1T-SnSe₂, -1% isotropic strain within the (0001) plane by PBEsol+D3(BJ) (remark: without LO-TO splitting) → maximum zone-center phonon frequency (no LO-TO splitting) 250 cm⁻¹
Pb₂HfZrO₆ [P4/mmm, tetragonal] by PBE (remark: without LO-TO splitting) → maximum zone-center phonon frequency (no LO-TO splitting) 726 cm⁻¹
SnCdSSe, sheet, +1.6% biaxial strain in its plane by PET-OMat-S (machine-learned potential) (remark: without LO-TO splitting) → maximum zone-center phonon frequency (no LO-TO splitting) 265 cm⁻¹
LaZnSbS [P4/nmm, tetragonal] by SevenNet-l3i5 (machine-learned potential) (remark: doubtful: it relaxed to a cell whose proportions differ from the given one's by over 8%; without LO-TO splitting) → maximum zone-center phonon frequency (no LO-TO splitting) 269 cm⁻¹
NaTl-type LiCd [Fd3̄m, cubic] by PBEsol (remark: without LO-TO splitting) → maximum zone-center phonon frequency (no LO-TO splitting) 334 cm⁻¹
Cd4SSe3 [P3m1] by PBEsol (remark: without LO-TO splitting) → maximum zone-center phonon frequency (no LO-TO splitting) 272 cm⁻¹
ScAlO3 [R32] by rigid-ion Morse (force field) (remark: without LO-TO splitting) → maximum zone-center phonon frequency (no LO-TO splitting) 837 cm⁻¹
SrInGa [Pnma] by MACE-MPA-0 (machine-learned potential) (remark: without LO-TO splitting) → maximum zone-center phonon frequency (no LO-TO splitting) 159 cm⁻¹
Co₃Al₅ [Pm, monoclinic] by PET-OMat-S (machine-learned potential) (remark: without LO-TO splitting) → maximum zone-center phonon frequency (no LO-TO splitting) 481 cm⁻¹
ordered CoGe₀.₂₅Si₀.₇₅ [R3, rhombohedral], 16 GPa by GFN1-xTB (tight binding) (remark: without LO-TO splitting) → maximum zone-center phonon frequency (no LO-TO splitting) 485 cm⁻¹
ordered GaTe₀.₅Se₀.₅ [R3m, rhombohedral], -1% isotropic strain within the (0001) plane by PBE+D3(BJ) (remark: without LO-TO splitting) → maximum zone-center phonon frequency (no LO-TO splitting) 297 cm⁻¹
cubic ZrN by r2SCAN (remark: without LO-TO splitting) → maximum zone-center phonon frequency (no LO-TO splitting) 488 cm⁻¹
InTe [I4/mcm] by PET-OMAD-S (machine-learned potential) (remark: without LO-TO splitting) → maximum zone-center phonon frequency (no LO-TO splitting) 182 cm⁻¹
ScYN2 [C2/m] by PET-OMat-S (machine-learned potential) (remark: without LO-TO splitting) → maximum zone-center phonon frequency (no LO-TO splitting) 594 cm⁻¹
NbTa [P4/mmm] by PET-OMat-S (machine-learned potential) (remark: without LO-TO splitting) → maximum zone-center phonon frequency (no LO-TO splitting) 166 cm⁻¹
GeSe, two-dimensional structure, under an in-plane biaxial strain of +1.5% by PBEsol (remark: without LO-TO splitting) → maximum zone-center phonon frequency (no LO-TO splitting) 242 cm⁻¹
ordered Ge₀.₈₇₅Si₀.₁₂₅ [P3m1, trigonal], +1% isotropic strain within the (0001) plane by PBEsol (remark: without LO-TO splitting) → maximum zone-center phonon frequency (no LO-TO splitting) 382 cm⁻¹
ordered Ga₀.₅Al₀.₅P [R3m, rhombohedral] by PBEsol (remark: without LO-TO splitting) → maximum zone-center phonon frequency (no LO-TO splitting) 437 cm⁻¹
CuAu-ordered In₀.₅Ga₀.₅Sb [P4̄m2, tetragonal], +1.6% axial strain in the [100] direction by PET-OMat-S (machine-learned potential) (remark: without LO-TO splitting) → maximum zone-center phonon frequency (no LO-TO splitting) 188 cm⁻¹
Ba2TiRuO6 [Pmm2] by SevenNet-0 (machine-learned potential) (remark: without LO-TO splitting) → maximum zone-center phonon frequency (no LO-TO splitting) 568 cm⁻¹
AgInSnO₄ [Pmc2₁, orthorhombic] by MACE-MPA-0 (machine-learned potential) (remark: without LO-TO splitting) → maximum zone-center phonon frequency (no LO-TO splitting) 577 cm⁻¹
CuSbS₂ [R3m, rhombohedral] by SevenNet-l3i5 (machine-learned potential) (remark: without LO-TO splitting) → maximum zone-center phonon frequency (no LO-TO splitting) 277 cm⁻¹ [measured: CuSbS2 (orthorhombic chalcostibite, Pnma): highest zone-centre phonon = 332 cm⁻¹ (film, Raman spectroscopy)]
MnCdSn2O6 [R3] by MACE-MPA-0 (machine-learned potential) (remark: without LO-TO splitting) → maximum zone-center phonon frequency (no LO-TO splitting) 578 cm⁻¹
SnGeSi4 [P3m1], -0.75% uniaxial strain along [1-100] by PBE (remark: without LO-TO splitting) → maximum zone-center phonon frequency (no LO-TO splitting) 456 cm⁻¹
KTaS₃ [R3c, rhombohedral] by PBE (remark: without LO-TO splitting) → maximum zone-center phonon frequency (no LO-TO splitting) 470 cm⁻¹
Pb2HfTiO6 [Pmm2] by SevenNet-0 (machine-learned potential) (remark: without LO-TO splitting) → maximum zone-center phonon frequency (no LO-TO splitting) 685 cm⁻¹
2H-SnS₂ by rev-vdW-DF2 (remark: without LO-TO splitting) → maximum zone-center phonon frequency (no LO-TO splitting) 319 cm⁻¹ [measured: highest zone-centre phonon = 339 cm⁻¹ (single crystal, room-temperature far-infrared reflectivity)]
MoCo₂ [Fd3̄m, cubic] by PBEsol (remark: without LO-TO splitting) → maximum zone-center phonon frequency (no LO-TO splitting) 416 cm⁻¹
Ta₂O₅ [Cmmm, orthorhombic], +2% axial strain in the [010] direction by PBEsol (remark: without LO-TO splitting) → maximum zone-center phonon frequency (no LO-TO splitting) 809 cm⁻¹
AlIn3P4 [P-43m] by LDA (remark: without LO-TO splitting) → maximum zone-center phonon frequency (no LO-TO splitting) 401 cm⁻¹
SC16 GaAs [Pa3̄, cubic] by Tersoff (force field) (remark: without LO-TO splitting) → maximum zone-center phonon frequency (no LO-TO splitting) 317 cm⁻¹ [measured: GaAs (F-43m): highest zone-centre phonon = 269 cm⁻¹ (far-infrared ellipsometry)]
Ba₃ZrSn₂O₉ [P4/mmm, tetragonal], (001) in-plane biaxial strain of +2.4%, no out-of-plane cell relaxation by PBE (remark: without LO-TO splitting) → maximum zone-center phonon frequency (no LO-TO splitting) 672 cm⁻¹